compound & space group & system & functional & remark & result & lab value \\
\hline
AlPO4 (aluminum orthophosphate) & Cmmm & at the lattice parameters of AlAsO4 & OFR2 & - & theoretical band gap 1.59 eV & unstrained AlPO4 (phase not stated): optical gap = 8.1 eV \\
Y2S3 (yttrium sesquisulfide) & R-3 & - & DFT-HSE06 & - & theoretical smallest direct gap 3.607 eV & Y2S3 (monoclinic, P21/m): band gap = 2.58 eV \\
AlGa2In2P5 & R3m & - & evGW0@r²SCAN & - & theoretical smallest direct gap 1.949 eV & - \\
B3 beryllium telluride & - & - & SCAN & - & volume 22.4 Å³ per atom & - \\
Cu2SnCl6 & R-3 & - & HSE06+D3 & - & lowest optical phonon at the zone centre (negative if imaginary) 59.49 cm⁻¹ & - \\
L12 Ir3Ti & Pm-3m & at 5 GPa & OFR2 & - & volume 14.0 Å³ per atom & Ir3Ti (Pm-3m) at ambient pressure: volume = 14.21 Å³/atom (diffraction) \\
PtNO2F6 & Cmmm & at 1.5 GPa & optPBE-vdW & - & net magnetic moment 0.10 μB per atom & - \\
TlAgTe & P-6m2 & - & PET-OMat-S (machine-learned potential) & - & volume 31.5 Å³ per atom & TlAgTe (Pnma): volume = 27.44 Å³/atom (diffraction) \\
K2GaF5 & P4/mmm & on the lattice of K2AlF5 & DFT-PBEsol & - & lowest optical phonon at the zone centre (negative if imaginary) 85.09 cm⁻¹; mean electronic relative permittivity 1.984; long-wavelength refractive index (mean over directions) 1.409; birefringence (extraordinary less ordinary index) 0.028 & - \\
MgHg2STe2 & P3m1 & - & PET-OMat-S (machine-learned potential) & without LO-TO splitting & highest zone-center phonon frequency 238 cm⁻¹ & - \\
full-Heusler GaCo2Hf & - & -2% [111] uniaxial strain & DFT-r2SCAN & without LO-TO splitting & highest zone-center phonon frequency 237 cm⁻¹ & - \\
BiZnTi & I4/mmm & +1.8% shear, axes [110] and [001] & DFT-HSE06 & without LO-TO splitting & highest zone-center phonon frequency 273 cm⁻¹ & - \\
WMoNaK3O8 & P3m1 & - & DFT-HSE06 & - & theoretical band gap 6.32 eV & - \\
Ni5AuSn6 & R-3 & at 8 GPa & DFT-r2SCAN & - & density of states within about 0.4 eV of the Fermi level 0.421 states/eV per atom & - \\
SnMg3BaN4 & Cm & - & TASK & - & theoretical smallest direct gap 2.255 eV & - \\
Mo2Zr2C3 & R-3m & - & DFT-HSE06 & - & formation energy -0.59 eV per atom & - \\
V2Ta2Si4Sb3P & I4mm & - & PBEsol+DMFT & - & largest lasting moment of a d shell in the paramagnet 0.135 μB; largest instantaneous moment of a d shell 1.825 μB; mass enhancement of the quasiparticles 1.133 & - \\
InAlSb2 & P3m1 & +1.5% biaxial strain in the (11-20) plane & DFT-r2SCAN & - & volume 32.9 Å³ per atom & - \\
AlGa2 & C2/m & - & DFT-PBEsol & - & volume 17.1 Å³ per atom & - \\
Tl2HSeBr & P21/m & - & DFT-r2SCAN & - & lattice constant a 6.598 Å; lattice constant b 4.832 Å; lattice constant c 9.404 Å; density 6.656 g/cm³; mean distance to the nearest neighbour 2.459 Å; β of the conventional cell 108.9 ° & - \\
ordered AlP0.8As0.2 & I-4 & - & DFT-r2SCAN & - & hole mass (harmonic mean over directions) 0.347 m_e & - \\
Sc4Se3SCl4 & Fmm2 & - & DD-RSH-CAM & - & theoretical smallest direct gap 3.220 eV & - \\
Al3P2As & P3m1 & - & PET-OMAD-S (machine-learned potential) & - & lowest optical phonon at the zone centre (negative if imaginary) 71.09 cm⁻¹; mean lattice thermal conductivity at 300 K 43.49 W/(m K); lattice thermal conductivity across the c axis at 300 K 49.87 W/(m K); lattice thermal conductivity along the c axis at 300 K 30.74 W/(m K); mean lattice thermal conductivity at 300 K with a single isotope of each element 43.49 W/(m K) & - \\
BiInCdTe & R3m & - & PET-OMat-S (machine-learned potential) & - & lowest optical phonon at the zone centre (negative if imaginary) 25.36 cm⁻¹ & - \\